PBEsol predicts that IrPt (space group Cmmm, No. 65) has an average volume per atom of 15 Å3/atom.

PBE gives Pb5S2Se3 (space group R-3m) an average volume per atom of 29 Å3/atom.

PET-MAD-S 1.6 (machine-learned potential) gives GaAl2N3 (space group Pm) (+1% uniaxial strain along [010]) an average volume per atom of 11 Å3/atom.

PBEsol gives K2SnWO6 (space group Fm-3m) a calculated minimum direct band gap of 2.876 eV.

SevenNet-0 (machine-learned potential) gives Bi₂TaSbO₈ (space group Cm, No. 8) (remark: without LO-TO splitting) a highest optical phonon frequency at Γ of 853 1/cm.

SevenNet-0 (machine-learned potential) gives PdPtNi₂ (space group Pmm2, No. 25) a bulk modulus B of 211 GPa.

PBEsol gives HfSnGe₂O₈ (space group I-4, No. 82) (-0.8% axial strain in the [001] direction) an effective mass of electrons of 0.28 mₑ.

LDA gives NbMo₃S₈ (space group P-6m2, No. 187) (+1.5% biaxial strain parallel to (0001)) a calculated Eg of 0.0 eV.

PBE gives calcite-type scandium borate a formation enthalpy of -3.0 eV/atom.

HSE06 gives potassium lanthanum fluoride (space group P-6m2, No. 187) a calculated minimum direct band gap of 7.916 eV.

PBE predicts that hafnium germanate (space group P-4m2, No. 115) (remark: doubtful: the cell is unstable against strain in DFT) has an elastic constant C11 of 238.9 GPa, an elastic constant C12 of 259.6 GPa, an elastic constant C13 of 72.81 GPa, an elastic constant C33 of 179.0 GPa and an elastic constant C44 of -665.0 GPa.

In the lab, SnS2 (P-3m1) shows a C33 of 39 GPa (2H (also labelled 1T), trigonal berndtite, single crystal, 295 K, rho*v_L^2 from time-domain Brillouin scattering velocity). PBE+D3(BJ) predicts that 1T-tin disulfide has an elastic constant C33 of 30.98 GPa, an elastic constant C44 of 11.48 GPa and a νH of 0.235.

SevenNet-l3i5 (machine-learned potential) gives CoNiSi2 (space group Pmn21) (+1.5% biaxial strain in the (100) plane) (remark: doubtful: it relaxed to a cell whose proportions differ from the given one's by over 8%) an average volume per atom of 12 Å3/atom.

MACE-MPA-0 (machine-learned potential) gives akimotoite (MgSiO3) (space group R-3) (-1.5% biaxial strain in the (0001) plane) a strain energy of 6.803 meV atom⁻¹ and a half-trace of the in-plane stress tensor (compression negative) of -8.221 GPa.

PBEsol predicts that CdHgZnSe₃ (space group P3m1, No. 156) has a formation enthalpy of -0.5 eV/atom.

PBE+D3(BJ) gives ordered MoS₁.₅Se₀.₅ (space group P3m1, No. 156) (+1.2% axial strain in the [11-20] direction) an average volume per atom of 18 Å3/atom.